1. PbWS4 [I41/a], (001) facet, 15.5 Å thick: PBEsol0 theoretical direct band gap 2.181 eV
2. wulfenite (PbMoO4) [I41/a], (001) surface, 6.0 Å film: B3LYP theoretical direct band gap 4.765 eV
3. monoclinic zirconium dioxide, (010) facet, 7.9 Å thick: LDA theoretical direct band gap 2.463 eV; vs measured: bulk ZrO2 (monoclinic, P21/c): smallest direct gap = 5.3 eV (electron energy loss spectroscopy)
4. CdZnCl4 [C2/m], sheet, 1 layer: HSE06@PBE theoretical direct band gap 5.432 eV
5. In2GaP3 [Imm2], (100) facet, 4.0 Å thick: HSE06@PBE theoretical direct band gap 2.546 eV
6. ordered In0.5Al0.5N [Pna21], (100) facet, 14.3 Å thick: LDA theoretical direct band gap 1.282 eV; vs measured: In0.5Al0.5N (alloy, wurtzite, P63mc): optical gap = 2.56 eV (film, sputtered on sapphire, degenerate n-type 10^20-10^21 cm-3, Burstein-Moss shifted)
7. PbSe, (001) film, about 9 Å thick, with Mg for the outermost Pb: HSE06 theoretical direct band gap 1.327 eV
8. ordered Ge0.5Si0.5O2 [Cmmm]: PBE+D3(BJ) theoretical direct band gap 3.078 eV
9. Li3PS4 (lithium orthothiophosphate) [I-42m], (100) facet, 11.2 Å thick: HSE06@PBE theoretical direct band gap 3.314 eV
10. B4 magnesia, (10-10) facet, 11.4 Å thick: HSE06 theoretical direct band gap 4.500 eV; vs measured: bulk MgO (Fm-3m): band gap = 7.8 eV
11. GaAl2SbAs2 [I-4m2]: PBE theoretical direct band gap 0.773 eV
12. Bi3SbTe6 [Cm], sheet, 1 layer: r2SCAN+D4 theoretical direct band gap 1.319 eV
13. Cd2SiO4 (cadmium orthosilicate) [Pbam], (010) facet, 9.7 Å thick: HSE06+D4 theoretical direct band gap 1.959 eV
14. chalcopyrite-type zinc tin antimonide, (110) facet, 8.9 Å thick: r2SCAN theoretical direct band gap 0.779 eV; vs measured: bulk ZnSnSb2 (I-42d): band gap = 0.4 eV
15. Cs2GeCl6 (cesium hexachlorogermanate) [Fm-3m]: PBE theoretical direct band gap 2.096 eV
16. 2H-gallium(III) phosphide, (11-20) facet, 5.7 Å thick: PBEsol theoretical direct band gap 1.452 eV; vs measured: GaP (wurtzite, P63mc): band gap = 2.13 eV (nanostructure, 4 K)